Calculated properties

## Co<sub>5</sub>Si in P6<sub>3</sub>/mmc
r2SCAN results
average volume per atom: 11 Å^3/atom

## Y2BiTaO7 in C2221
PBEsol results
average volume per atom: 14 Å^3/atom

## Cu<sub>8</sub>Sm<sub>3</sub>KSi<sub>8</sub> in P4/mmm
r2SCAN results
average volume per atom: 16 Å^3/atom

## SiTeS in I2<sub>1</sub>2<sub>1</sub>2<sub>1</sub>
r2SCAN+rVV10 results
average volume per atom: 28 Å^3/atom

## Hf<sub>2</sub>AlScAg<sub>2</sub>Se<sub>8</sub> in P222<sub>1</sub>
HSE06 results
average volume per atom: 25 Å^3/atom

## PdNiGe in P-62m
r2SCAN results
average volume per atom: 13 Å^3/atom

## Na2MgSnS4 in P2/m
r2SCAN+rVV10 results
average volume per atom: 20 Å^3/atom

## Au3Ti6N4 in P3m1
r2SCAN results
average volume per atom: 13 Å^3/atom

## Mg2RhB6 in Pbam
r2SCAN results
average volume per atom: 9 Å^3/atom

## Cs2Ca6Au2PbSb3 in P4mm
r2SCAN+rVV10 results
average volume per atom: 33 Å^3/atom

## GeO in P212121
r2SCAN results
average volume per atom: 15 Å^3/atom

## Pt<sub>3</sub>IrRh<sub>2</sub>OsNi<sub>2</sub>Co in P4mm
r2SCAN results
average volume per atom: 14 Å^3/atom

## TiSmO<sub>2</sub>N in Pmn2<sub>1</sub>
r2SCAN results
average volume per atom: 12 Å^3/atom

## SnSrF<sub>6</sub> in R-3
r2SCAN results
average volume per atom: 13 Å^3/atom

## Al<sub>8</sub>ZnPt<sub>5</sub>Ni<sub>5</sub>Ti in I-4
r2SCAN results
average volume per atom: 13 Å^3/atom

## Y2Ir7 in P63/mmc
r2SCAN results
average volume per atom: 17 Å^3/atom

## MgV2O6 in P-1
r2SCAN+U results
average volume per atom: 18 Å^3/atom
experimental value: MgV2O6 (C2/m): volume 11.28 Å³/atom (diffraction)

## Heusler AlTaRu<sub>2</sub>
r2SCANh results
average volume per atom: 14 Å^3/atom

## HfZr2N3 in I4/mmm
PBEsol results
average volume per atom: 12 Å^3/atom

## Nb<sub>2</sub>SeS<sub>5</sub> in P-1
r2SCAN+rVV10 results
average volume per atom: 20 Å^3/atom

## CdCu<sub>2</sub>Ge<sub>3</sub>S<sub>8</sub> in R-3m
r2SCAN results
average volume per atom: 20 Å^3/atom

## Sc6Os6Ga16Al in Fm-3m
r2SCAN results
average volume per atom: 17 Å^3/atom

## AlBe<sub>2</sub>PN<sub>4</sub> in Pmn2<sub>1</sub>
r2SCAN+rVV10 results
average volume per atom: 8 Å^3/atom

## AcCsO<sub>2</sub> in P4/nmm
r2SCAN+rVV10 results
average volume per atom: 26 Å^3/atom